Simulation summary

Li2Mg(CO3)2·2H2O (100) (P21/c) by r2SCAN+rVV10 → ionization potential (semilocal DFT) 6.05 eV, electron affinity (semilocal DFT) 0.58 eV
Zr3Bi2N2 (R-3m) by r2SCAN → magnetic moment 0.0 μB per atom
CuO6TeTi (C2) by HSE06 → computed minimum direct energy gap 3.70 eV
Ti3O (P6/mmm) by r2SCAN → average volume per atom 14 A^3/atom [lab value: Ti3O (P-31c): volume = 13.72 Å³/atom (diffraction)]
Ge2KMgSe6Y (P312) by r2SCAN+rVV10 → density 3.83 g/cc, energy above the convex hull of competing phases 18 meV per atom, E_coh per atom 3.99 eV atom⁻¹
CuBS2 (I-42d) by r2SCAN → formation enthalpy -0.4 eV atom⁻¹
Ba3O2Te (011) (Immm) by r2SCAN (remark: on (011), with the saddle 0.03 eV below the gas) → r2SCAN E_act for surface dissociation of H2 (gas-phase initial state) 0 eV
LuPtSn (11-21) (P-62m) by RPBE → Ead of C using RPBE 3.26 eV, RPBE adsorption energy of CH3 0.76 eV, E_ads(C) − E_ads(CH3) (RPBE) 2.50 eV
CsBa5Ti17NbSb24 (Fmm2) by r2SCAN+rVV10 → flatness of the Wulff polyhedron 4.62, E_f of a 5 nm nanoparticle -0.605 eV atom⁻¹
CuPt (201) (P4/mmm) by r2SCAN → surface energy 1.9 J m⁻²
Cr2Mg3O9 (P21/m) by r2SCAN → magnetic moment 0.0 μB per atom
Ba2O9STa7 (P4mm) by r2SCAN → density 10.29 g/cc, energy above the convex hull of competing phases 59 meV per atom, E_coh per atom 7.11 eV atom⁻¹, D(EF) 0.14 per eV per atom
CaGd2O4 (Fd-3m) by r2SCAN → computed bandgap energy 4.3 eV
Na3S16Sc8Zr3 (R3m) by r2SCAN → compression modulus 65 GPa
CIn2Mo2 (P63/mmc) by r2SCAN → formation enthalpy 0.0 eV atom⁻¹
Pb2ZrTcO6 (P21/c) by r2SCAN → formation enthalpy -2.1 eV atom⁻¹